{"formula": "Ge5Si3C6", "sg": "Cm", "case": "+2% isotropic strain within the (001) plane", "xc": "DFT-r2SCAN", "calculated band-gap energy [eV]": 0.00}
{"formula": "CoFeLa", "sg": "Imma", "xc": "DFT-r2SCAN", "calculated band-gap energy [eV]": 0.00}
{"formula": "FeLaO3", "sg": "Pm-3m", "case": "lattice parameters set to LaAlO3 values", "xc": "DFT-PBEsol", "calculated band-gap energy [eV]": 0.00}
{"formula": "La4AsSe2S", "sg": "Fmmm", "xc": "DFT-PBEsol", "calculated band-gap energy [eV]": 0.00}
{"formula": "Bi2PdU", "sg": "P4/nmm", "xc": "DFT-r2SCAN", "calculated band-gap energy [eV]": 0.00}
{"formula": "Ta", "sg": "Pm-3n", "xc": "DFT-HSE06", "calculated band-gap energy [eV]": 0.00, "measured": "Ta (Im-3m): band gap = 0 eV (a metal, no gap)"}
{"formula": "lonsdaleite Si", "case": "biaxially strained by -3.6% in the (11-20) plane, cell otherwise fixed", "xc": "DFT-r2SCAN", "calculated band-gap energy [eV]": 0.00, "measured": "unstrained Si (4-layer polytype, P63/mmc): band gap = 1.2 eV (optical transmission)"}
{"formula": "Pt4TaSSe9", "sg": "P3m1", "xc": "DFT-HSE06", "calculated band-gap energy [eV]": 0.00}
{"formula": "Pd4Ag5", "sg": "Immm", "xc": "DFT-PBEsol", "calculated band-gap energy [eV]": 0.00}
{"formula": "CdSbTe2Cl", "sg": "C2/m", "xc": "DFT-HSE06", "calculated band-gap energy [eV]": 1.41}
{"formula": "CoSn4", "sg": "P4/nbm", "case": "+0.5% biaxial strain in the (001) plane", "xc": "DFT-HSE06", "calculated band-gap energy [eV]": 0.00}
{"formula": "Ga3Al2As5", "sg": "I-4m2", "case": "+3% uniaxial strain along [100]", "xc": "DFT-HSE06", "remark": "doubtful: the k-mesh, or the interpolation on it, may be too coarse", "calculated band-gap energy [eV]": 1.58, "measured": "Al0.40Ga0.60As (alloy, F-43m): band gap = 1.92 eV (film, 296 K, band-edge photoluminescence peak energy, composition by AES)"}
{"formula": "AgCuSbO3", "sg": "Pc", "case": "pressure: 10 GPa", "xc": "DFT-HSE06", "calculated band-gap energy [eV]": 2.57}
{"formula": "SbAlCl6", "sg": "C2/m", "xc": "r2SCAN50", "calculated band-gap energy [eV]": 7.11}
{"formula": "RuSr2S4", "sg": "I4/mmm", "case": "pressure: 1 GPa", "xc": "DFT-HSE06", "calculated band-gap energy [eV]": 0.00}
{"formula": "AgZnCdTlS4", "sg": "C2", "xc": "DFT-HSE06", "calculated band-gap energy [eV]": 1.43}